{"formula": "trigonal GeBi2Sb2Te7", "sg": "P-3m1", "xc": "LDA", "calculated largest eigenvalue gap in the neighborhood of the Fermi level [eV]": 0.213, "calculated E_LUMO − E_HOMO [eV]": 0.213}
{"formula": "trigonal Sc2InN3", "sg": "P-3m1", "case": "neutral In_Sc defect (site 3 of 3), 48-atom supercell", "xc": "HSE03", "calculated largest eigenvalue gap in the neighborhood of the Fermi level [eV]": 1.612, "calculated E_LUMO − E_HOMO [eV]": 1.612}
{"formula": "rhombohedral ordered Al0.5Ga1.5O3", "sg": "R3", "case": "Zr_Al defect, 1 in every 4 substituted", "experiment": "Al0.5Ga1.5O3 (alloy, monoclinic beta, C2/m): band gap = 5.15 eV (film, XPS energy loss onset)", "xc": "BLYP", "calculated largest eigenvalue gap in the neighborhood of the Fermi level [eV]": 3.220, "calculated E_LUMO − E_HOMO [eV]": 0.000}
{"formula": "In2Ga2STe3", "sg": "P3m1", "xc": "PBE0", "calculated largest eigenvalue gap in the neighborhood of the Fermi level [eV]": 1.606, "calculated E_LUMO − E_HOMO [eV]": 1.606}
{"formula": "monoclinic Sc3Zn2InO8", "sg": "Cm", "case": "neutral V_Sc defect (site 1 of 3), 28-atom supercell", "xc": "r2SCAN", "calculated largest eigenvalue gap in the neighborhood of the Fermi level [eV]": 2.818, "calculated E_LUMO − E_HOMO [eV]": 0.000}
{"formula": "CdZn3S2Te2", "sg": "Cmm2", "case": "under -2% of biaxial strain in the (010) plane ({100} on the underlying tetragonal axes)", "xc": "mBJ", "calculated largest eigenvalue gap in the neighborhood of the Fermi level [eV]": 1.776, "calculated E_LUMO − E_HOMO [eV]": 1.776}
{"formula": "hexagonal TiSiC2", "sg": "P6_3mc", "xc": "PBEsol", "calculated largest eigenvalue gap in the neighborhood of the Fermi level [eV]": 1.128, "calculated E_LUMO − E_HOMO [eV]": 1.128}
{"formula": "InGa3Al2P2As4", "sg": "P1", "case": "neutral Al vacancy (site 1 of 4), 24-atom cell", "xc": "PBEsol", "calculated largest eigenvalue gap in the neighborhood of the Fermi level [eV]": 0.692, "calculated E_LUMO − E_HOMO [eV]": 0.000}
{"formula": "triclinic Mg5Zn2O7", "sg": "P-1", "case": "neutral V_Zn defect, 28-atom supercell", "xc": "PBE+D3(BJ)", "calculated largest eigenvalue gap in the neighborhood of the Fermi level [eV]": 3.090, "calculated E_LUMO − E_HOMO [eV]": 0.000}
{"formula": "tetragonal CaCdMo2O8", "sg": "I-4", "case": "molybdenum-site vanadium (site 2 of 2), 1 in every 4 substituted", "xc": "PBEsol+U", "calculated largest eigenvalue gap in the neighborhood of the Fermi level [eV]": 2.403, "calculated E_LUMO − E_HOMO [eV]": 0.000}
{"formula": "trigonal WMoS3Se", "sg": "P3m1", "xc": "PBE", "calculated largest eigenvalue gap in the neighborhood of the Fermi level [eV]": 0.705, "calculated E_LUMO − E_HOMO [eV]": 0.705}
{"formula": "Mg2CdZnO4", "sg": "Pm", "xc": "PBE0@PBE", "calculated largest eigenvalue gap in the neighborhood of the Fermi level [eV]": 3.390, "calculated E_LUMO − E_HOMO [eV]": 3.390}
{"formula": "HfZr3O8", "sg": "I-42m", "xc": "PBE", "calculated largest eigenvalue gap in the neighborhood of the Fermi level [eV]": 4.175, "calculated E_LUMO − E_HOMO [eV]": 4.175}
{"formula": "wurtzite AlAs", "sg": "P63mc", "case": "neutral Cu interstitial, 36-atom cell", "experiment": "undoped AlAs (F-43m): band gap = 2.16 eV (298 K)", "xc": "PBE0", "calculated largest eigenvalue gap in the neighborhood of the Fermi level [eV]": 1.162, "calculated E_LUMO − E_HOMO [eV]": 1.047, "total spin magnetic moment of the cell [μ_B]": 1, "highest spin moment of any atom [μ_B]": 0.160}
{"formula": "trigonal ordered In0.5Al0.5N", "sg": "P3m1", "case": "P_N defect (next to 3 Al and 1 In), 1 in every 18 substituted", "experiment": "In0.5Al0.5N (alloy, wurtzite, P63mc): optical gap = 2.56 eV (film, sputtered on sapphire, degenerate n-type 10^20-10^21 cm-3, Burstein-Moss shifted)", "xc": "revPBE", "calculated largest eigenvalue gap in the neighborhood of the Fermi level [eV]": 1.114, "calculated E_LUMO − E_HOMO [eV]": 1.114}
{"formula": "rhombohedral ordered Mg0.5Cd0.5S", "sg": "R-3m", "case": "neutral Mg_Cd defect, 28-atom supercell", "xc": "LAK", "calculated largest eigenvalue gap in the neighborhood of the Fermi level [eV]": 2.407, "calculated E_LUMO − E_HOMO [eV]": 2.407}